First-principles data

Q: What does TPSS give for HfNb (No. 11)?
A: The average DOS within approximately ±0.2 eV of the Fermi level is 1.354 states/eV per atom and the average Fermi velocity is 2.915 10⁵ m/s.

Q: What does HSE give for BaLuPd2P2 (No. 164) (in the unit cell of BaLaPd2P2)?
A: The average DOS within approximately ±0.2 eV of the Fermi level is 0.182 states/eV per atom.

Task: estimate the r²SCAN result for AgAl5 (No. 164).
Answer: average DOS within approximately ±0.2 eV of the Fermi level 0.360 states/eV per atom, ħω_p (directional average) 8.816 eV, bare in-plane plasma frequency ω_p,ab 9.189 eV, intraband plasma frequency ω_p (E ∥ c) 8.018 eV, bulk resistivity × MFP, directional mean 7.736 10⁻¹⁶ Ω m² and bulk resistivity × MFP, basal plane 7.220 10⁻¹⁶ Ω m²

Task: estimate the HSE result for Ni5In (Cmmm) (remark: doubtful: it relaxed to a cell whose proportions differ from the given one's by over 8%).
Answer: average DOS within approximately ±0.2 eV of the Fermi level 0.274 states/eV per atom, spin polarization near the Fermi level -10.68 % and maximum local spin moment 0.929 μ_B

Q: What does HSE give for B2 NiAl (No. 221)?
A: The average DOS within approximately ±0.2 eV of the Fermi level is 0.300 states/eV per atom and the average Fermi velocity is 9.603 10⁵ m/s.

Task: estimate the HSE result for VIrGa (No. 107).
Answer: average DOS within approximately ±0.2 eV of the Fermi level 0.496 states/eV per atom and average Fermi velocity 4.590 10⁵ m/s

Q: What does HSEsol give for Ca2ZnNi2 (No. 71)?
A: The average DOS within approximately ±0.2 eV of the Fermi level is 0.377 states/eV per atom.

Task: estimate the r²SCAN result for CaPd2PSi (I4mm).
Answer: average DOS within approximately ±0.2 eV of the Fermi level 0.408 states/eV per atom, ħω_p (directional average) 4.325 eV, bare in-plane plasma frequency ω_p,ab 3.808 eV, intraband plasma frequency ω_p (E ∥ c) 5.209 eV, bulk resistivity × MFP, directional mean 15.31 10⁻¹⁶ Ω m² and bulk resistivity × MFP, basal plane 18.29 10⁻¹⁶ Ω m²

Task: estimate the GGA-PBEsol result for PdSnSb (F-43m).
Answer: average DOS within approximately ±0.2 eV of the Fermi level 0.586 states/eV per atom and average Fermi velocity 7.366 10⁵ m/s

Task: estimate the GGA-PBEsol result for BeTa (No. 63).
Answer: average DOS within approximately ±0.2 eV of the Fermi level 0.696 states/eV per atom, average Fermi velocity 4.235 10⁵ m/s, ħω_p (directional average) 5.266 eV and bulk resistivity × MFP, directional mean 8.512 10⁻¹⁶ Ω m²

Q: What does vdW-DF-cx give for BaPt2Li4 (I4/mmm) (on the lattice of BaPt2Au4)?
A: The average DOS within approximately ±0.2 eV of the Fermi level is 0.601 states/eV per atom.

Q: What does SOGGA give for ScAg5Si (No. 123) (in the unit cell of ScPt5Si)?
A: The average DOS within approximately ±0.2 eV of the Fermi level is 0.546 states/eV per atom.

Q: What does optB86b-vdW give for Ag3Al5 (No. 187) (remark: doubtful)?
A: The average DOS within approximately ±0.2 eV of the Fermi level is 0.345 states/eV per atom.

Task: estimate the r²SCAN result for Hg2GeSiBi4 (I-4).
Answer: average DOS within approximately ±0.2 eV of the Fermi level 0.133 states/eV per atom

Task: estimate the HSE result for Fe2CoSi (No. 216) (in the unit cell of Fe2CoGe).
Answer: average DOS within approximately ±0.2 eV of the Fermi level 0.662 states/eV per atom, spin polarization near the Fermi level -64.16 % and maximum local spin moment 3.095 μ_B

Task: estimate the LDA result for ordered Nb0.75Ta0.25 (No. 225).
Answer: average DOS within approximately ±0.2 eV of the Fermi level 1.401 states/eV per atom and average Fermi velocity 5.442 10⁵ m/s

Task: estimate the r²SCAN result for Ru2Cu (P63/mmc).
Answer: average DOS within approximately ±0.2 eV of the Fermi level 1.116 states/eV per atom, ħω_p (directional average) 6.881 eV, bare in-plane plasma frequency ω_p,ab 7.420 eV, intraband plasma frequency ω_p (E ∥ c) 5.653 eV, bulk resistivity × MFP, directional mean 5.289 10⁻¹⁶ Ω m² and bulk resistivity × MFP, basal plane 4.498 10⁻¹⁶ Ω m²

Task: estimate the HSE03 result for Li8Al (No. 139) (remark: doubtful).
Answer: average DOS within approximately ±0.2 eV of the Fermi level 0.357 states/eV per atom

Task: estimate the HSE result for RuRhP (No. 216).
Answer: average DOS within approximately ±0.2 eV of the Fermi level 0.597 states/eV per atom and average Fermi velocity 7.809 10⁵ m/s

Q: What does r²SCAN give for V2ZnCu (No. 99) (in the unit cell of V2AuCu)?
A: The average DOS within approximately ±0.2 eV of the Fermi level is 0.953 states/eV per atom, the average Fermi velocity is 3.407 10⁵ m/s, the ħω_p (directional average) is 4.917 eV, the bare in-plane plasma frequency ω_p,ab is 5.635 eV, the intraband plasma frequency ω_p (E ∥ c) is 3.002 eV and the bulk resistivity × MFP, directional mean is 7.960 10⁻¹⁶ Ω m².

Task: estimate the HISS result for LuNi (Pm-3m).
Answer: average DOS within approximately ±0.2 eV of the Fermi level 0.432 states/eV per atom and average Fermi velocity 9.715 10⁵ m/s

Task: estimate the WC result for TiIrCuGa (No. 216).
Answer: average DOS within approximately ±0.2 eV of the Fermi level 0.823 states/eV per atom and average Fermi velocity 2.865 10⁵ m/s

Task: estimate the GGA-PBEsol result for NiPt (No. 166) (+2.25% isotropic strain within the (10-10) plane).
Answer: average DOS within approximately ±0.2 eV of the Fermi level 1.511 states/eV per atom, average Fermi velocity 3.282 10⁵ m/s, spin polarization near the Fermi level -66.90 %, maximum local spin moment 0.785 μ_B, elastic strain energy 16.33 meV per atom and mean biaxial stress (tension positive) 8.567 GPa
Experiment gives unstrained Ni0.5Pt0.5 (alloy, Fm-3m) an ordered moment of 0.28 μB (for Ni, magnetic diffuse neutron scattering).

Q: What does TM give for HfFeGa5 (No. 123)?
A: The average DOS within approximately ±0.2 eV of the Fermi level is 0.359 states/eV per atom.